Within r2SCAN, TiV3C3 (space group R3m) is found to have a near-Fermi-level density of states (DOS, window half-width ≈ 0.2 eV) of 0.686 states/eV per atom.
LaY3Hf4O14 (space group R-3m) was studied in vdW-DF2, where its theoretical direct gap Eg,dir equals 3.733 eV.
V2Ir3Ag (space group P4/mmm) was studied in PBEsol, where its near-Fermi-level density of states (DOS, window half-width ≈ 0.2 eV) equals 1.071 states/eV per atom.
Within r2SCAN, Ti6Co5Ir (space group Immm) is found to have an average volume per atom of 14 Å3/atom.
NdHI2 (space group R3m) (on the lattice of LaHI2) was studied in HSE06+D3(BJ), where its theoretical E_gap equals 2.7 eV.
As measured, PmPo (Fm-3m) has a volume of 32.16 Å³/atom (diffraction). Within vdW-DF, PmPo (space group Fm-3m) is found to have an average volume per atom of 36 Å3/atom.
Measurements on DyPo (Fm-3m) find a volume of 29.99 Å³/atom (diffraction). DyPo (space group R-3m) was studied in PBEsol, where its average volume per atom equals 32 Å3/atom.
Within MS0, Ti2ZnN (space group P63/mmc) is found to have a ΔEf of -1.1 eV/atom.
Cu2MgGeTe4 (space group I-4) was studied in r2SCAN, where its average volume per atom equals 28 Å3/atom.
Within LDA, CuNi5Al2 (space group I4/mmm) is found to have a near-Fermi-level density of states (DOS, window half-width ≈ 0.2 eV) of 0.716 states/eV per atom.
Na2CuAsO4 (space group P1) (on the lattice of Ag2CuAsO4) was studied in PBEsol (remark: doubtful), where its harmonic mean of the directional hole effective masses equals 5.532 mₑ.
Within PET-OMat-S (machine-learned potential), Ti3SnO8 (space group P2) (-0.75% uniaxial strain along [100]) is found to have a strain energy of 0.360 meV per atom and a uniaxial normal stress (compression negative) of -1.373 GPa.
Ti3MoAlCo (space group Amm2) was studied in r2SCAN, where its net magnetic moment μ equals 0.1 Bohr magnetons per atom.
Mg6BiSbN (space group F-43m) (+2% isotropic strain within the (001) plane) was studied in LDA, where its near-Fermi-level density of states (DOS, window half-width ≈ 0.2 eV) equals 0.355 states/eV per atom.
Within SG4, ε-dititanium nitride (space group P42/mnm) (-1.2% isotropic strain within the (100) plane) is found to have a near-Fermi-level density of states (DOS, window half-width ≈ 0.2 eV) of 0.469 states/eV per atom, a strain energy of 3.840 meV per atom and a half-trace of the in-plane stress tensor (compression negative) of -4.068 GPa.
α-magnesium pyrovanadate (uniaxially strained by -2% along [010]) was studied in r2SCAN, where its strain energy equals 2.122 meV per atom and its uniaxial normal stress (compression negative) equals -2.888 GPa.